Simulation summary

Compound; Symmetry; observed; Functional; Volume [Å³/atom]
CeNH; No. 129; -; r2SCAN; 14.3
LiSbTe; No. 216; -; LDA; 24.0
C4H5O2N3; No. 1; volume = 9.69 Å³/atom (105 K, diffraction); HSE06+D3; 9.2
Li2CoRhO4; R-3m; -; PBEsol; 8.6
U5K8Cs2O20; No. 12; -; r2SCAN+rVV10; 18.0
sodium tetrachloropalladate; No. 12; Na2PdCl4 (P4/ncc): volume = 24.56 Å³/atom (diffraction); r2SCAN+rVV10; 23.2
Zn4Mg2Lu; No. 139; -; r2SCAN; 17.8
In2Pd4S; No. 123; -; r2SCAN; 17.4
BiAgK2; No. 194; BiAgK2 (C2221): volume = 35.01 Å³/atom (diffraction); r2SCAN+rVV10; 33.5
Sr4Al4Si4H3; P3m1; -; PBEsol; 19.5
KAu3S2; P63/mmc; -; r2SCAN; 33.1
TiCu2Zn; Fm-3m; -; r2SCAN+rVV10; 12.9
CuErSi; No. 194; volume = 17.96 Å³/atom (diffraction); r2SCAN; 17.9
tantalum dioxide; No. 14; TaO2 (I41/a): volume = 11.31 Å³/atom (diffraction); r2SCAN; 11.7
Al2AcLaO6; No. 123; -; r2SCAN; 11.2
ε1-copper germanide; No. 59; -; r2SCAN; 12.4